tetragonal Li2MnCr2F10 (space group P4_2nm, no. 102) by r2SCAN+U → formation energy per atom -3.08 eV atom⁻¹
rhombohedral CaGa2O(BO3)2 (space group R32, no. 155) by HSE → calculated minimum direct energy gap 5.79 eV
tetragonal Ruddlesden-Popper Sr3Hf2O7 (space group I4/mmm, no. 139) by PBE0 → formation energy per atom -3.34 eV atom⁻¹
tetragonal MgWSi2 (space group P4/mmm, no. 123) by r²SCAN → formation energy per atom 0.09 eV atom⁻¹
cubic HfGa3 (space group Pm-3m, no. 221) by GGA-PBE → atomic volume 17.4 Å3/atom [experiment: HfGa3 (I4/mmm): volume = 17.01 Å³/atom (diffraction)]
Ruddlesden–Popper K2SrTa2O7 by r²SCAN → formation energy per atom -3.01 eV atom⁻¹
monoclinic NaFe2O3 (space group Cm, no. 8) by r2SCAN+U → density 4.82 g/cm3, decomposition energy (negative if stable) 52 meV/atom, Fermi-level density of states 0.37 per eV per atom
Li2Be3GeN4 (space group C2/m) by r²SCAN → rigidity modulus 83 GPa, Young's modulus 203 GPa
tetragonal AgMnO4 (space group I-42m, no. 121) by r2SCAN+rVV10 → magnetic moment per atom 0.00 μB per atom
tetragonal K2HgO2 (space group I4/mmm, no. 139) by GGA-PBE → formation energy per atom -1.09 eV atom⁻¹
orthorhombic Ag4AuSbTe4 (space group Cmc2_1, no. 36) by r2SCAN+rVV10 → formation energy per atom -0.04 eV atom⁻¹
monoclinic BaFe(PO4)2 (space group C2/m, no. 12) by r2SCAN+U (remark: the magnetic order is undecided) → highest magnetic moment on any atom 3.77 μ_B, net magnetization 0.29 T, absolute spin polarisation at the Fermi level 92 %, magnetic energy difference ΔE = E_other − EFM (lowest-energy other order) 2 meV per magnetic atom
monoclinic B2O3 (space group Pc, no. 7) by r²SCAN → formation energy per atom -2.52 eV atom⁻¹ [experiment: B2O3 (phase not stated): formation enthalpy = -2.6193 eV/atom (298 K)]
rhombohedral Mn2(OH)3Br (space group R-3m, no. 166) by GGA-PBE → magnetic moment per atom 0.00 μB per atom
monoclinic Cu4CoO5 (space group C2/c, no. 15) by r2SCAN+U → highest magnetic moment on any atom 2.49 μ_B, net magnetization 0.00 T, magnetic energy difference ΔE = E_other − EFM (lowest-energy other order) -1.9 meV per magnetic atom
orthorhombic Fr4Sn2S5 (space group Cmc2_1, no. 36) by HSE → calculated minimum direct energy gap 3.06 eV
C7H12N2Cl2 (space group C2/m) by r2SCAN+D4 → formation energy per atom -0.18 eV atom⁻¹
K3NaPt2C4 (space group P63mc) by r²SCAN → atomic volume 22.4 Å3/atom
orthorhombic TlNO3 (space group Pnma, no. 62) by r2SCAN+rVV10 → rigidity modulus 9 GPa, Young's modulus 23 GPa
2H-WSe2 by r2SCAN+D4 → E_exf per unit area 20.5 meV Å⁻²
GdRh3Si2 (space group Imma) by r²SCAN → magnetic moment per atom 1.18 μB per atom
rhombohedral Zr6N7 (space group R3, no. 146) by r²SCAN → density 6.94 g/cm3, decomposition energy (negative if stable) 230 meV/atom, cohesive energy Ec 6.85 eV atom⁻¹, Fermi-level density of states 0.44 per eV per atom
GdB2 (space group Fd-3m) by r²SCAN → bulk elastic modulus 138 GPa
monoclinic KReCl6 (space group C2/c, no. 15) by r²SCAN → atomic volume 26.1 Å3/atom